When Lu substituting for Sr in BaSr2S3 [Immm] (1 in 10) is calculated with PET-OMAD-S (machine-learned potential), the energy of substitution is 1.02 eV.

When trigonal SnSrGe [P3m1, no. 156] is calculated with GAM, the computed E_gap (HOMO-LUMO) is 0.000 eV.

We ran r2SCAN meta-GGA on Ge substituting for Ni in LaNiO3 [R-3c] (1 in 8) and found that its lattice constant a is 5.438 angstrom, its c lattice constant is 13.13 angstrom, its average distance from the impurity site to the 6 nearest atoms is 1.896 angstrom and its lattice volume change on a per-atom basis is 0.764 %.

We ran r2SCAN meta-GGA on the (100) surface of BaRh2GeP [I4mm] (4.0 Å film) and found that its surface energy σ is 1.22 J/m².

We ran r²SCAN+D3(BJ) on Sn3O4 [P21/c] and found that its electron effective mass m* is 0.53 m₀.

When the (1 1 0) face of tetragonal Ag5Zr [P4/mmm, no. 123] (4.1 Å film) is calculated with r2SCAN meta-GGA, the vacuum work function is 3.99 eV.

Experiment gives TaAgRb2S4 (Fddd) a volume of 29.64 Å³/atom (diffraction). When orthorhombic TaAgRb2S4 [Fddd, no. 70] is calculated with PET-OMAD-S (machine-learned potential), the mean atomic volume is 28.9 Å³/atom.

When the (0 1 0) face of monoclinic NiPt2Y3 [P21/m, no. 11] (8.7 Å film) is calculated with HISS, the D(E) averaged from about 0.2 eV below to about 0.2 eV above EF is 0.475 states/eV per atom.